Calculations on trigonal Mo2TaV3C4 in P-3m1 with optB88-vdW+SOC yield a calculated band gap of 0.0 eV.
With LDA, we obtain for Rh3AgCu2Al2 in Pmmm a calculated band gap of 0.0 eV.
Calculations on orthorhombic YAg in Cmcm with LDA (VWN) yield a density of states within about 0.2 eV of the Fermi level of 0.923 states/eV per atom and a mean Fermi velocity of 3.112 10⁵ m/s.
Calculations on NpNi2Si2 in I4/mmm (+1.5% biaxial strain in the (110) plane) with r²SCAN (remark: doubtful) yield a volume of 15 Å³/atom.
With LDA, we obtain for Rb3ClBr2 in P-3m1 a bulk modulus of 20 GPa.
With r²SCAN, we obtain for orthorhombic MoWGe4 in F222 a density of 10.43 g/cm³, a mean distance to the nearest neighbour of 2.635 Å, a lattice constant a of 4.784 Å, a lattice constant b of 8.442 Å, a lattice constant c of 8.991 Å and a mean distance from the W site to its 10 nearest neighbours of 2.733 Å.
Calculations on orthorhombic ZrTeF2 in Pmmn with SevenNet-0 (machine-learned potential) (remark: without LO-TO splitting) yield a highest zone-center phonon frequency of 339 cm-1.
With AM05, we obtain for W2MoAl7Co in Cm (remark: doubtful: it includes the strain energy of another functional's geometry) a formation energy of -0.1 eV/atom.
Calculations on monoclinic Cd2MgWO6 in P21/c with GGA-PBEsol yield an onset of strong absorption (10 per μm) of 2.979 eV, a reflectance at 589 nm of 21.99 %, a refractive index at 589 nm of 2.766, an extinction coefficient at 589 nm of 0.000, a refractive index at 193 nm of 1.527 and an extinction coefficient at 193 nm of 0.844.
With SevenNet-0 (machine-learned potential), we obtain for Cs2NaP in P63/mmc (remark: without LO-TO splitting) a highest zone-center phonon frequency of 160 cm-1.
With PBEsol+SOC, we obtain for hexagonal FeCd2Al3Ga3 in P-62m a density of states within about 0.2 eV of the Fermi level of 0.517 states/eV per atom, a largest spin moment on one atom of 0.457 μB and a largest orbital moment on one atom, in size of 0.013 μB.
With GGA-PBEsol, we obtain for rhombohedral Ag3TeO3F3 in R3 a bulk modulus of 48 GPa.
Calculations on monoclinic Ge4SeTe3 in Pm (external pressure of 4 GPa) with HSE yield a longest distance from Ge to its first shell of neighbours of 3.229 Å and a change in volume of -8.795 %.
With GGA-PBEsol, we obtain for tetragonal CoPt4Ni2Cu in P4mm a lowest optical phonon at the zone centre (negative if imaginary) of 54.57 cm⁻¹.
With HSE, we obtain for SiGe3N4O2 in P1 (+1.5% biaxial strain in the (001) plane) a lattice constant a of 5.129 Å, a lattice constant b of 5.506 Å, a lattice constant c of 5.403 Å, a density of 4.076 g/cm³, a mean distance to the nearest neighbour of 1.729 Å and a shortest distance from N to its first shell of neighbours of 1.731 Å.
Calculations on tetragonal HfZrIr2Co2In2 in P-4m2 (biaxially strained by -1.6% in the (001) plane) with GGA-PBEsol yield a mean in-plane stress, positive in tension of -2.759 GPa.
Calculations on orthorhombic ZrCrSb in Pnma (+0.8% [010] uniaxial strain) with GGA-PBEsol yield a volume of 19 Å³/atom.
Calculations on Ag2Cu2AlInGa2Se4Te4 in C2 (+2% biaxial strain in the (100) plane) with PBEsol+D3 yield a calculated smallest direct gap of 0.273 eV.
Calculations on Ag7Mg in Fmmm with GGA-PBEsol yield a lowest optical phonon at the zone centre (negative if imaginary) of 71.93 cm⁻¹.
In experiments on unstrained ZnS (wurtzite, P63mc), the hole mass is 0.6 m_e. With GGA-PBEsol, we obtain for trigonal zinc sulfide (ZnS) in P3m1 ((10-10) in-plane biaxial strain of +2%, no out-of-plane cell relaxation) a hole mass (harmonic mean over directions) of 0.401 m_e, an energy relative to the unstrained cell of 7.506 meV/atom and a mean in-plane stress, positive in tension of 3.405 GPa.
Calculations on monoclinic Ti4Mo3 in C2/m (biaxially strained by +1.5% in the (100) plane) with EAM (force field) yield an energy relative to the unstrained cell of 6.706 meV/atom and a mean in-plane stress, positive in tension of 4.165 GPa.
Calculations on trigonal Ba2NiCu3Si2 in P3m1 with r²SCAN yield a lattice constant a of 4.131 Å, a lattice constant c of 11.28 Å, a density of 5.778 g/cm³ and a mean distance to the nearest neighbour of 2.576 Å.
Calculations on monoclinic Sn5Si3Ge2 in Cm with GGA-PBEsol yield a volume of 27 Å³/atom.
With r2SCAN+rVV10, we obtain for tetragonal SrLi2InGe in I4mm a density of states within about 0.2 eV of the Fermi level of 0.439 states/eV per atom.
With GGA-PBEsol, we obtain for orthorhombic MnFe2Al3 in Cmmm (keeping the MnFe2Ga3 lattice) a density of states within about 0.2 eV of the Fermi level of 0.695 states/eV per atom, a spin polarisation near the Fermi level of -53.34 % and a largest spin moment on one atom of 2.292 μB.
In the lab, KrF2 (I4/mmm) shows a = 4.179, c = 6.489 Å (single crystal, 148 K, single-crystal X-ray diffraction). In the lab, KrF2 (solid) shows a density of 3.24 g/cm³. Calculations on alpha-krypton difluoride with HSE06+D3 yield a lattice constant a of 4.269 Å, a lattice constant c of 6.582 Å, a density of 3.373 g/cm³, a mean distance to the nearest neighbour of 1.878 Å, a shortest distance from Kr to its first shell of neighbours of 1.878 Å and a longest distance from Kr to its first shell of neighbours of 1.878 Å.
With TASK, we obtain for monoclinic Sn2H2Cl4 in P21/c a calculated band gap of 4.3 eV.
Calculations on rhombohedral SrSnZr2O6 in R3 (external pressure of 16 GPa) with MS-B86bl yield a hole mass (harmonic mean over directions) of 2.194 m_e.
With MACE-MPA-0 (machine-learned potential), we obtain for cubic ZnHg3Te4 in P-43m a bulk modulus of 36 GPa.
Calculations on AgGaTeS in I212121 with r²SCAN yield a volume of 26 Å³/atom.
With rev-vdW-DF2, we obtain for triclinic Hg3GeO4 in P1 (biaxially strained by +1.5% in the (100) plane) a mean electron effective mass of 0.62 m_e.
Calculations on orthorhombic Ga5N2P2As in Imm2 (-2% [010] uniaxial strain) with MACE-MPA-0 (machine-learned potential) yield a volume of 17 Å³/atom.